DFT results

Fe2OF3 (space group Cmcm) by PBE (remark: not the ground state) → unit-cell edge length a 7.073 Å, lattice parameter b 6.639 Å, lattice parameter c 6.175 Å, calculated density 4.230 g/cm3, mean nearest-neighbour distance 2.002 Å, shortest center-to-vertex distance in the Fe coordination polyhedron 1.898 Å
GeBiSbTe4 (space group R3m) by rVV10 → unit-cell edge length a 4.401 Å, lattice parameter c 40.88 Å, calculated density 6.638 g/cm3, mean nearest-neighbour distance 3.067 Å, shortest center-to-vertex distance in the Bi coordination polyhedron 3.110 Å, distance from bismuth to the furthest atom in its first coordination sphere 3.381 Å
VPt3 (space group Pm-3m) by PBEsol → unit-cell edge length a 3.868 Å, calculated density 18.25 g/cm3, mean nearest-neighbour distance 2.735 Å [observed: a = 3.87 Å (diffraction)]
ordered ZnS0.5Se0.5 (space group P3m1), +1% biaxial strain in the (11-20) plane by r2SCAN → unit-cell edge length a 3.929 Å, lattice parameter c 19.37 Å, calculated density 4.695 g/cm3, mean nearest-neighbour distance 2.379 Å, shortest center-to-vertex distance in the Se coordination polyhedron 2.428 Å, distance from selenium to the furthest atom in its first coordination sphere 2.475 Å
ordered Ge0.9375Si0.0625 (space group Pm), at 1 GPa by PBEsol → unit-cell edge length a 6.887 Å, lattice parameter b 3.989 Å, lattice parameter c 13.06 Å, calculated density 5.171 g/cm3, mean nearest-neighbour distance 2.434 Å, shortest center-to-vertex distance in the Si coordination polyhedron 2.406 Å
indium metaphosphate (InP3O9) (space group Cc), +1.6% biaxial strain in the (001) plane by PBE → unit-cell edge length a 14.04 Å, lattice parameter b 6.801 Å, lattice parameter c 9.807 Å, calculated density 3.161 g/cm3, mean nearest-neighbour distance 1.574 Å, shortest center-to-vertex distance in the P coordination polyhedron 1.495 Å [observed: unstrained InP3O9 (monoclinic, Cc): density 3.41 g/cm³ (experimental density)]
ordered WSe0.25Te1.75 (space group Pm), +3% biaxial strain in the (001) plane by r2SCAN+D3(BJ) → unit-cell edge length a 6.392 Å, lattice parameter b 3.577 Å, lattice parameter c 13.67 Å, calculated density 9.077 g/cm3, mean nearest-neighbour distance 2.729 Å, shortest center-to-vertex distance in the W coordination polyhedron 2.655 Å
sodium antimonite (NaSbO2) (space group P4mm), -2% biaxial strain in the (110) plane by PBEsol (remark: doubtful) → unit-cell edge length a 3.873 Å, lattice parameter c 3.835 Å, calculated density 5.105 g/cm3, strain perpendicular to the (110) plane 0.507 %
MgCd2ZnTe4 (space group Cm) by PBE → unit-cell edge length a 15.19 Å, lattice parameter b 4.578 Å, lattice parameter c 7.955 Å, calculated density 5.027 g/cm3, mean nearest-neighbour distance 2.762 Å, conventional-cell β 99.93 deg
Ca2CrO4 (space group I4/mmm), +1.5% biaxial strain in the (001) plane by PBE → unit-cell edge length a 3.771 Å, lattice parameter c 11.95 Å, calculated density 3.834 g/cm3, mean nearest-neighbour distance 2.015 Å, shortest center-to-vertex distance in the Ca coordination polyhedron 2.262 Å, distance from calcium to the furthest atom in its first coordination sphere 2.262 Å
ordered Hf0.75Zr0.25O2 (space group I-42m), +2% uniaxial strain along [001] by PBEsol → unit-cell edge length a 5.041 Å, lattice parameter c 10.50 Å, calculated density 9.398 g/cm3, mean nearest-neighbour distance 2.062 Å, shortest center-to-vertex distance in the O coordination polyhedron 2.055 Å, distance from oxygen to the furthest atom in its first coordination sphere 2.626 Å
Mn4Al6WO16 (space group I-4) by PBE+U → unit-cell edge length a 9.114 Å, lattice parameter c 9.321 Å
HfSnO4 (space group P-4m2) by PBE → unit-cell edge length a 3.597 Å, lattice parameter c 5.413 Å, calculated density 8.565 g/cm3, mean nearest-neighbour distance 2.051 Å
W2Mo2SeTe7 (space group Pm), -0.5% uniaxial strain along [010] by rev-vdW-DF2 → unit-cell edge length a 6.076 Å, lattice parameter b 3.490 Å, lattice parameter c 14.02 Å, calculated density 8.555 g/cm3, mean nearest-neighbour distance 2.685 Å, shortest center-to-vertex distance in the Mo coordination polyhedron 2.569 Å
ordered In0.25Ga0.75Sb (space group Pmm2) by PBE → unit-cell edge length a 4.462 Å, lattice parameter b 8.946 Å, lattice parameter c 6.298 Å, calculated density 5.358 g/cm3, mean nearest-neighbour distance 2.710 Å, shortest center-to-vertex distance in the Ga coordination polyhedron 2.681 Å
Zn7S6Se (space group Imm2) by r2SCAN → unit-cell edge length a 3.836 Å, lattice parameter b 26.88 Å, lattice parameter c 5.424 Å, calculated density 4.329 g/cm3, mean nearest-neighbour distance 2.339 Å, shortest center-to-vertex distance in the Zn coordination polyhedron 2.327 Å
SrFe2ZrO6 (space group P4/mmm) by LDA → unit-cell edge length a 3.658 Å, lattice parameter c 7.370 Å, calculated density 6.508 g/cm3, mean nearest-neighbour distance 1.975 Å
TaVO5 (space group C2/m) by PBEsol → unit-cell edge length a 10.42 Å, lattice parameter b 5.094 Å, lattice parameter c 10.21 Å, calculated density 4.365 g/cm3, mean nearest-neighbour distance 1.825 Å, conventional-cell β 118.8 deg
tetragonal La4310 by PBEsol → unit-cell edge length a 3.794 Å, lattice parameter c 27.51 Å, calculated density 7.477 g/cm3, mean nearest-neighbour distance 2.065 Å, shortest center-to-vertex distance in the La coordination polyhedron 2.378 Å, distance from lanthanum to the furthest atom in its first coordination sphere 2.745 Å [observed: a = 3.843, c = 27.942 Å (single crystal, 301.15 K, single-crystal X-ray diffraction); La4Ni3O10 (Fmmm): density 7.16 g/cm³ (powder, 298 K, from literature cell parameters, X-ray density)]
ZrTaSiSn (space group Pmmm), at 12 GPa by PBE → unit-cell edge length a 3.765 Å, lattice parameter b 4.714 Å, lattice parameter c 8.007 Å, calculated density 9.792 g/cm3, mean nearest-neighbour distance 2.737 Å, ⟨d_NN⟩ (Sn site, 12-fold coordination) 2.952 Å
LiAlSn2P4 (space group I-4) by PBE → unit-cell edge length a 5.707 Å, lattice parameter c 11.53 Å, calculated density 3.494 g/cm3, mean nearest-neighbour distance 2.442 Å, shortest center-to-vertex distance in the Al coordination polyhedron 2.403 Å, distance from aluminum to the furthest atom in its first coordination sphere 2.403 Å
Mg3H4O5 (space group P-3m1), -1% uniaxial strain along [1-100] by r2SCAN+D3(BJ) → unit-cell edge length a 3.042 Å, lattice parameter c 11.84 Å, calculated density 2.729 g/cm3, mean nearest-neighbour distance 1.329 Å, shortest center-to-vertex distance in the Mg coordination polyhedron 2.047 Å, distance from magnesium to the furthest atom in its first coordination sphere 2.141 Å
In3Cu5O4 (space group Cm), at 5 GPa by r2SCAN → unit-cell edge length a 5.800 Å, lattice parameter b 6.038 Å, lattice parameter c 10.22 Å, calculated density 6.738 g/cm3, mean nearest-neighbour distance 1.903 Å, shortest center-to-vertex distance in the Cu coordination polyhedron 1.781 Å
V6Ir7Ga8Al8 (space group I4mm) by PBE → unit-cell edge length a 8.549 Å, lattice parameter c 12.18 Å